1. rhombohedral Bi2Se3 in R-3m: GW (G₀W₀@PBE) calculated E_g (direct) 0.412 eV; vs expt.: band gap = 0.28 eV (tetradymite type)
2. Cd3ZnSe4 in Cm: HSE06@PBE calculated E_g (direct) 1.562 eV
3. MgCdZn₂S₄ (magnesium cadmium zinc sulfide) in No. 6: HSE06@PBE calculated E_g (direct) 2.933 eV
4. MgZnPI in No. 156, at 2 GPa: HSE06@PBE calculated E_g (direct) 1.831 eV
5. anatase TiO2 in I41/amd, at 4 GPa: GW (G₀W₀@PBE) calculated E_g (direct) 3.987 eV; vs expt.: TiO2 (anatase, I41/amd) at ambient pressure: smallest direct gap = 3.98 eV (experiment quoted from earlier work)
6. rutile GeO2 in P42/mnm, +2.4% biaxial strain in the (001) plane: WC calculated E_g (direct) 1.277 eV; vs expt.: unstrained GeO2 (rutile, P42/mnm): optical gap = 5.35 eV (direct-allowed transition)
7. calcium titanium oxide (CaTiO₃) in No. 221, at the lattice parameters of SrTiO₃: DFT-HSE06 calculated E_g (direct) 3.656 eV; vs expt.: unstrained CaTiO3 (orthorhombic perovskite, Pnma): smallest direct gap = 3.5 eV (Gamma-Gamma, approximate)
8. defect chalcopyrite HgGa2Se4 in I-4, +2% biaxial strain in the (001) plane: DFT-r2SCAN calculated E_g (direct) 1.324 eV; vs expt.: unstrained HgGa2Se4 (thiogallate, I-4): smallest direct gap = 1.95 eV (300 K, optical)